DFT results

Calculations on orthorhombic ZrPdSi (zirconium palladium silicide) [Pnma, no. 62] with PET-MAD-S 1.6 (machine-learned potential) yield a volume of 16.4 Å^3/atom.
Calculations on beta-WB [Cmcm] (-1.6% uniaxial strain along [010]) with DFT-PBEsol yield a volume of 10.2 Å^3/atom. Experimentally, unstrained WB (I41/amd) has a volume of 10.27 Å³/atom (diffraction).
Calculations on orthorhombic ZrNiSi3 (zirconium nickel silicide) [Cmmm, no. 65] (at 6 GPa) with DFT-HSE06 yield a volume of 14.3 Å^3/atom.
With DFT-PBEsol, we obtain for rhombohedral Ba2CaB6O12 [R-3, no. 148] a volume of 12.3 Å^3/atom. Measurements on it find a volume of 12.48 Å³/atom (diffraction).
Calculations on cubic Rb2NbCl6 (rubidium niobium chloride) [Fm-3m, no. 225] with AM05 yield a volume of 29.0 Å^3/atom.
Calculations on cubic Ca3ZnO (calcium zinc oxide) [Pm-3m, no. 221] (-2% biaxial strain in the (110) plane) with HISS yield a volume of 22.0 Å^3/atom.
Calculations on orthorhombic TiCoSi (titanium cobalt silicide) [Pnma, no. 62] with DFT-PBEsol yield a volume of 12.6 Å^3/atom.
With PET-MAD-S 1.6 (machine-learned potential), we obtain for NaZnF3 [R3c] a volume of 11.9 Å^3/atom. Measurements on NaZnF3 (Pnma) find a volume of 11.72 Å³/atom (293 K, diffraction).
Calculations on triclinic Al4B2N2As3P [P1, no. 1] with PET-OMAD-S (machine-learned potential) yield a volume of 14.8 Å^3/atom.
Calculations on orthorhombic CH2ClI [Pna21, no. 33] (+0.5% biaxial strain in the (001) plane) with HSE06+D3(BJ) yield a volume of 19.6 Å^3/atom. In the lab, unstrained CH2ClI (Pna21) shows a volume of 20.71 Å³/atom (180 K, diffraction).
Calculations on tetragonal YS2 (yttrium sulfide) [P42/mnm, no. 136] with BLYP yield a volume of 28.9 Å^3/atom.
With DFT (LDA), we obtain for orthorhombic CBrN [Imm2, no. 44] a volume of 21.5 Å^3/atom.